crystal  space group  system  method  remark  result  experiment
trigonal Hf3 S2 Se2 Te2  #156  -  optB88-vdW  without LO-TO splitting  maximum zone-center phonon frequency (no LO-TO splitting) 286 cm⁻¹  -
M-YTaO4  -  at p = 1.5 GPa  DFT-PBEsol  -  V/N 12 Å3/atom  YTaO4 (P2/c) at ambient pressure: volume = 12.22 Å³/atom (diffraction)
tetragonal Ca1 F1 H2 Rb1  #123  -  PET-MAD-S 1.6+D3(BJ) (machine-learned potential)  -  lowest Γ-point phonon frequency excluding acoustic modes (imaginary reported as negative) 77.38 cm⁻¹  -
Pb2ZnSnS4  Pmm2  -  BEEF-vdW  -  V/N 26 Å3/atom  -
orthorhombic Au1 Hf2 W1  #65  -  WC  -  density of states within about 0.4 eV of the Fermi energy 0.772 states/eV per atom  -
tetragonal Fe4 Ir1  #87  +1% [110] uniaxial strain  DFT-r2SCAN  -  V/N 12 Å3/atom  -
orthorhombic F1 Te1 Y1  #62  keeping the YSeF lattice  DFT-PBEsol  -  highest Γ-point phonon frequency of the simulation cell 475.7 cm⁻¹  -
cubic Ba2 Ga1 O6 Ta1  #225  -  MACE-MPA-0+D3(BJ) (machine-learned potential)  without LO-TO splitting  maximum zone-center phonon frequency (no LO-TO splitting) 764 cm⁻¹  -
monoclinic Ba1 N2 Se2 Sr4  #12  -  r2SCAN+D3(BJ)  -  formation energy from the elements -1.4 eV/atom  -
δ-AuSn  -  -  TM  -  V/N 22 Å3/atom  volume = 22.35 Å³/atom (diffraction)
tetragonal Ag1 Au1 Hf8 Rh2  #139  (110) in-plane biaxial strain of -1%  DFT-PBEsol  -  density of states within about 0.4 eV of the Fermi energy 0.609 states/eV per atom; strain energy per atom 2.583 meV/atom; avg. in-plane stress (+ = tension) -2.153 GPa  -
orthorhombic Si1 Ti1 W1  #59  keeping the WMoSi lattice  mBEEF  -  density of states within about 0.2 eV of the Fermi energy 0.535 states/eV per atom  -